Formula & Symmetry & Case & measured & Method & Remark & Result \\
\hline
MgCd$_{4}$S$_{5}$ & I$\bar{4}$m2, tetragonal & - & - & DD-RSH-CAM & - & calculated widest gap near the Fermi level 3.109 eV; calculated gap between filled and empty levels 3.109 eV \\
FrRb3Se2 & P-4m2 & neutral Fr vacancy, 24-atom cell & - & LAK & - & calculated widest gap near the Fermi level 1.776 eV; calculated gap between filled and empty levels 0.000 eV \\
NaMoTl$_{2}$F$_{6}$ & Fm$\bar{3}$m, cubic & Ge substituting for Tl ($\mathrm{Ge_{Tl}}$), 1 in 8 & - & HSE & doubtful: the moment doesn't fit the electron count, so bands are partly filled on this k-mesh & calculated widest gap near the Fermi level 2.631 eV; calculated gap between filled and empty levels 0.000 eV; net spin moment of the cell 12 μB; largest spin moment on one atom 1.972 μB \\
Mo$_{5}$S$_{3}$Se$_{7}$ & Cm, monoclinic & - & - & GFN1-xTB (tight binding) & - & calculated widest gap near the Fermi level 1.034 eV; calculated gap between filled and empty levels 1.034 eV \\
Mg2CuAs2O8 & P-1 & neutral F interstitial, 26-atom cell & - & GGA-PBEsol & - & calculated widest gap near the Fermi level 1.631 eV; calculated gap between filled and empty levels 0.324 eV \\
Pb3O4 & P42/mbc & Al substituting for Pb (3-fold site), 1 in 12 & undoped Pb3O4 (red lead, P42/mbc): band gap = 2.14 eV & HSE & - & calculated widest gap near the Fermi level 1.792 eV; calculated gap between filled and empty levels 0.000 eV \\
MgCd$_{2}$Hg$_{2}$Te$_{5}$ & Cm, monoclinic & Zn substituting for Hg ($\mathrm{Zn_{Hg}}$) (site 1 of 2), 1 in 6 & - & HSE & - & calculated widest gap near the Fermi level 1.241 eV; calculated gap between filled and empty levels 1.241 eV \\
SnSi$_{5}$N$_{8}$ & Pm, monoclinic & neutral vacant Si site ($\mathrm{Va_{Si}}$) (site 2 of 5), 28-atom cell & - & GW (G0W0@r²SCAN) & - & calculated widest gap near the Fermi level 3.299 eV; calculated gap between filled and empty levels 3.299 eV \\
KLiPdCl$_{6}$ & P312, trigonal & F substituting for Cl ($\mathrm{F_{Cl}}$), 1 in 36 & - & RS-DDH & - & calculated widest gap near the Fermi level 3.953 eV; calculated gap between filled and empty levels 3.953 eV \\
Sr2TiPtO6 & I4/m & - & - & HSE & - & calculated widest gap near the Fermi level 2.588 eV; calculated gap between filled and empty levels 2.588 eV \\
SrGeV$_{2}$O$_{8}$ & P$\bar{3}$, trigonal & neutral vacant vanadium site ($\mathrm{Va_{V}}$), 36-atom cell & - & HSE & - & calculated widest gap near the Fermi level 2.247 eV; calculated gap between filled and empty levels 2.247 eV; net spin moment of the cell 1 μB; largest spin moment on one atom 0.584 μB \\
MgSn$_{2}$O$_{3}$ & Pmmn, orthorhombic & neutral vacant O site ($\mathrm{Va_{O}}$) (2-fold site), 24-atom cell & - & HSE06+D3(BJ) & - & calculated widest gap near the Fermi level 0.522 eV; calculated gap between filled and empty levels 0.000 eV; net spin moment of the cell 0.000 μB; largest spin moment on one atom 0.000 μB \\
RbAgC$_{2}$ & P4/mmm, tetragonal & N substituting for C ($\mathrm{N_{C}}$), 1 in 16 & - & HSE & - & calculated widest gap near the Fermi level 3.242 eV; calculated gap between filled and empty levels 0.000 eV \\
stibnite antimony trisulfide & Pnma, orthorhombic & Cr substituting for Sb ($\mathrm{Cr_{Sb}}$) (3-fold site), 1 in 16 & undoped Sb2S3 (antimonite, Pnma): band gap = 1.7 eV & r²SCANh & - & calculated widest gap near the Fermi level 1.661 eV; calculated gap between filled and empty levels 1.661 eV; net spin moment of the cell 3 μB; largest spin moment on one atom 2.931 μB \\
tetragonal PbTiO3 & P4mm & Ce substituting for Ti, 1 in 8 & - & HSE & doubtful: it relaxed to a cell whose proportions differ from the given one's by over 8% & calculated widest gap near the Fermi level 2.915 eV; calculated gap between filled and empty levels 2.915 eV \\
Hf$_{3}$ZrS$_{6}$Se$_{2}$ & P3m1, trigonal & neutral vacant Hf site ($\mathrm{Va_{Hf}}$) (site 2 of 3), 48-atom cell & - & TASK & - & calculated widest gap near the Fermi level 1.285 eV; calculated gap between filled and empty levels 1.285 eV \\
Ba2MgUO6 & Fm-3m & F substituting for O, 1 in 18 & - & DD-RSH-CAM & doubtful & calculated widest gap near the Fermi level 4.089 eV \\
1T-platinum disulfide & - & - & band gap = 0.7 eV (powder, quoted from Hulliger) & LDA & - & calculated widest gap near the Fermi level 0.503 eV; calculated gap between filled and empty levels 0.503 eV \\
Na$_{2}$PbI$_{4}$ & Cmmm, orthorhombic & - & - & LDA & - & calculated widest gap near the Fermi level 2.669 eV; calculated gap between filled and empty levels 2.669 eV \\
γ-gallium selenide & R3m, rhombohedral & Cr substituting for Se ($\mathrm{Cr_{Se}}$) (site 1 of 2), 1 in 14 & undoped GaSe (R3m): band gap = 2.0 eV & HISS & - & calculated widest gap near the Fermi level 0.588 eV; calculated gap between filled and empty levels 0.000 eV; net spin moment of the cell 4 μB; largest spin moment on one atom 4.130 μB \\
HfSnSSe$_{3}$ & P3m1, trigonal & - & - & r²SCAN+D3(BJ) & - & calculated widest gap near the Fermi level 0.589 eV; calculated gap between filled and empty levels 0.589 eV \\
In$_{5}$Ga$_{3}$As$_{8}$ & Pm, monoclinic & P substituting for As ($\mathrm{P_{As}}$) (site 4 of 8), 1 in 16 & - & HSE & - & calculated widest gap near the Fermi level 0.614 eV; calculated gap between filled and empty levels 0.614 eV \\
CsCuS & Cmcm, orthorhombic & neutral vacant Cu site ($\mathrm{Va_{Cu}}$), 36-atom cell & - & HSE & doubtful: the k-mesh, or the interpolation on it, may be too coarse & calculated widest gap near the Fermi level 2.644 eV \\
Cu$_{2}$MoTe$_{4}$ & I$\bar{4}$, tetragonal & neutral vacant Te site ($\mathrm{Va_{Te}}$), 35-atom cell & - & mBEEF & - & calculated widest gap near the Fermi level 0.509 eV; calculated gap between filled and empty levels 0.509 eV \\
Cs$_{2}$NbSeCl$_{5}$ & I4mm, tetragonal & Te substituting for Se ($\mathrm{Te_{Se}}$), 1 in 4 & - & GGA-PBEsol & - & calculated widest gap near the Fermi level 1.230 eV; calculated gap between filled and empty levels 1.230 eV \\
AlB$_{4}$N$_{5}$ & Imm2, orthorhombic & As substituting for N ($\mathrm{As_{N}}$) (next to 3 B), 1 in 25 & - & DD-PBE0 & - & calculated widest gap near the Fermi level 4.389 eV; calculated gap between filled and empty levels 4.389 eV \\
ZrTiI$_{4}$ & - & Nb substituting for Zr ($\mathrm{Nb_{Zr}}$) in a sheet, 1 in 6 & - & HISS & doubtful & calculated widest gap near the Fermi level 1.177 eV; calculated gap between filled and empty levels 1.177 eV \\
MgCd$_{4}$S$_{2}$Se$_{3}$ & Cm, monoclinic & P substituting for S ($\mathrm{P_{S}}$) (next to 4 Cd), 1 in 6 & - & HSE & - & calculated widest gap near the Fermi level 1.657 eV; calculated gap between filled and empty levels 0.000 eV \\
Cs$_{2}$La$_{2}$SSe$_{3}$ & P3m1, trigonal & Bi substituting for Se ($\mathrm{Bi_{Se}}$) (site 3 of 3), 1 in 12 & - & DD-r²SCANH & - & calculated widest gap near the Fermi level 1.435 eV; calculated gap between filled and empty levels 0.000 eV; net spin moment of the cell 1 μB; largest spin moment on one atom 0.371 μB \\
Li2MnI5 & Cm & neutral I vacancy (site 1 of 4), 32-atom cell & - & HSE & - & calculated widest gap near the Fermi level 2.079 eV; net spin moment of the cell 17 μB; largest spin moment on one atom 4.496 μB \\
K$_{2}$PbCr$_{2}$O$_{8}$ & R$\bar{3}$m, rhombohedral & - & - & GGA-PBEsol & - & calculated widest gap near the Fermi level 2.288 eV; calculated gap between filled and empty levels 2.288 eV \\
CsNaSe & P4/nmm, tetragonal & neutral Se self-interstitial ($\mathrm{Se_{i}}$), 24-atom cell & - & DD-PBE0 & - & calculated widest gap near the Fermi level 3.743 eV; calculated gap between filled and empty levels 3.743 eV \\